Computed values

At the r2SCAN level, Mn2Y3Sb3O14 (R-3m, no. 166) shows a magnetic moment of 0.00 μB/atom.
As measured, GaP (P63mc) has a band gap of 2.19 eV (nanostructure, film, 10 K, photoluminescence excitation). According to HSE06@PBE, wurtzite gallium phosphide ((11-20)-plane biaxial strain: +1.5%) has a computed band gap of 2.01 eV.
According to PBE, Pb2GeSiO8 (Pmmm, no. 47) (keeping the Sn2GeSiO8 lattice) has a mean distance to the nearest neighbour of 1.867 Å and a mean distance from the Pb site to its 6 nearest neighbours of 2.109 Å.
At the GFN1-xTB (tight binding) level, WSSe (P-3m1, no. 164) (P-3m1 site ordering, fraction of unlike pairs = 10%) shows an energy relative to the P3m1 order of 15.40 meV/atom.
At the PBEsol level, NbTiSr2O6 (P4/mmm, no. 123) ((001)-plane biaxial strain: +0.5%) shows a lattice constant a of 3.983 Å, a lattice constant c of 7.895 Å, a density of 5.462 g/cm³, a mean distance to the nearest neighbour of 2.127 Å, a shortest distance from O to its first shell of neighbours of 1.961 Å and a longest distance from O to its first shell of neighbours of 1.992 Å.
At the r2SCAN level, Zr5MoN6 (P-6m2, no. 187) shows a density of states within about 0.4 eV of the Fermi level of 0.410 states/eV per atom.
At the LDA level, MgSiO3 (magnesium metasilicate) (C2/m, no. 12) ((100)-plane biaxial strain: -3%) shows a lowest optical phonon at the zone centre (negative if imaginary) of 143.0 cm⁻¹.
According to PBE, AuAg9In2 (Cmmm) (+1.6% uniaxial strain along [100], other dimensions held) has a density of states within about 0.4 eV of the Fermi level of 0.295 states/eV per atom.